Calculated properties

Q: What does PET-OMAD-S (machine-learned potential) give for rhombohedral Ga1 In1 P1 Sb1 [R3m, No. 160] (-1.5% biaxial strain in the (0001) plane, other dimensions held) (remark: without LO-TO splitting)?
A: The highest zone-center phonon frequency is 339 cm⁻¹.

Q: What does PBEsol give for orthorhombic BaSrTi2O6 (barium strontium titanium oxide) [Amm2, No. 38] (-3% uniaxial strain along [001]) (remark: without LO-TO splitting)?
A: The highest zone-center phonon frequency is 701 cm⁻¹.

Q: What does MACE-MPA-0 (machine-learned potential) give for orthorhombic Ba3SnTi2O9 (barium tin titanium oxide) [Cmmm, No. 65] (remark: without LO-TO splitting)?
A: The highest zone-center phonon frequency is 694 cm⁻¹.

Q: What does MACE-MPA-0 (machine-learned potential) give for hexagonal TaSi (tantalum silicide) [P63/mmc, No. 194] (at 3 GPa) (remark: without LO-TO splitting)?
A: The highest zone-center phonon frequency is 451 cm⁻¹.

Task: estimate the MACE-MPA-0 (machine-learned potential) result for tetragonal Ca1 O6 Pb1 Sr1 Ti1 [I-4, No. 82] (remark: without LO-TO splitting).
Answer: highest zone-center phonon frequency 714 cm⁻¹

Task: estimate the PET-MAD-S 1.6 (machine-learned potential) result for rutile WO2 [P42/mnm, No. 136] (remark: without LO-TO splitting).
Answer: highest zone-center phonon frequency 745 cm⁻¹

Q: What does Tersoff (force field) give for monoclinic ordered Ge0.25Si0.75 [P2/m, No. 10] (-1.6% biaxial strain in the (100) plane) (remark: without LO-TO splitting)?
A: The highest zone-center phonon frequency is 540 cm⁻¹.
Measurements on Ge0.25Si0.75 (diamond-type random alloy, Fd-3m) find a highest zone-centre phonon of 502 cm⁻¹ (film, 300 K, Raman scattering).

Q: What does PBE give for W2MoO9 [Cmmm] (remark: without LO-TO splitting)?
A: The highest zone-center phonon frequency is 937 cm⁻¹.

Q: What does PET-MAD-S 1.6 (machine-learned potential) give for trigonal HgPbSe2 (mercury lead selenide) [P3m1, No. 156] (remark: without LO-TO splitting)?
A: The highest zone-center phonon frequency is 167 cm⁻¹.

Task: estimate the LDA result for cubic intermetallic Li2RhGa [F-43m, No. 216] (on the lattice of Li2AuGa) (remark: without LO-TO splitting).
Answer: highest zone-center phonon frequency 393 cm⁻¹

Task: estimate the PBEsol result for a sheet of PtS2 (platinum sulfide) (on the lattice of PtSe2) (remark: without LO-TO splitting).
Answer: highest zone-center phonon frequency 318 cm⁻¹

Q: What does PET-OMat-S (machine-learned potential) give for orthorhombic MgNiF4 (magnesium nickel fluoride) [Cmmm, No. 65] (remark: without LO-TO splitting)?
A: The highest zone-center phonon frequency is 501 cm⁻¹.